First-principles data

Experimentally, LiI (Fm-3m) has a band gap of 5.9 eV. According to HSE06+D3, cubic LiI has a calculated direct band gap of 5.76 eV.
Experimentally, Na2Ti3O7 (P21/m) has a volume of 12.16 Å³/atom (diffraction). At the optB88-vdW level, Na2Ti3O7 [P2_1/m] shows a cell volume per atom of 12.2 Å3/atom.
At the r2SCAN+rVV10 level, CsVO3 [Pbcm] shows a crystal cohesive energy of 5.44 eV atom⁻¹.
According to PBEsol, at 300 K with vibrations, on the crystal relaxed again in that, chalcopyrite-type ZnSiP2 has a cell volume per atom of 18.8 Å3/atom.
In the lab, NaBiO3 (R-3) shows a band gap of 2.6 eV. At the HSE06+D3 level, ilmenite NaBiO3 shows a calculated Eg of 2.92 eV.
Experiment gives SrO (Fm-3m) a zone-centre LO phonon of 487 cm⁻¹ (approximate, from high-frequency cut-off, second-order Raman). At the DFT (PBE) level, NaCl-type SrO shows a highest Γ-point phonon frequency including LO-TO splitting of 446 cm-1 and a LO(Γ) frequency of 446 cm-1.
At the PBE0 level, orthorhombic ZnSb (r2SCAN-optimized structure) shows a calculated direct band gap of 1.44 eV.
Experimentally, RbBH4 (Fm-3m) has a formation enthalpy of -0.425 eV/atom (298 K). According to r2SCAN+D4, cubic RbBH4 [F-43m] has an E_form of -0.45 eV atom⁻¹.
As measured, BaTiO3 (P4mm) has a formation enthalpy of -1660 kJ/mol (298 K, Barin's thermochemical tables). At the MACE-MPA-0 (a learned potential that was trained on PBE), at its own relaxed structure and not DFT's level, cubic BaTiO3 shows an E_form of -3.01 eV atom⁻¹.
According to RPBE, BaNiF4 [Cmc2_1] (remark: of the electrons alone, at long wavelengths) has a n of 1.68 and a Δn of 0.172.
At the vdW-DF2 level, Ti4Ni2O [Fd-3m] shows an E_form of -1.11 eV atom⁻¹.
In the lab, Ni2SiO4 (Fd-3m) shows a = 8.045 Å (spinel). According to HSE06+D3, Ni2SiO4 [Fd-3m] (remark: D3 may have made this false) has a cell parameter a of 8.007 Å.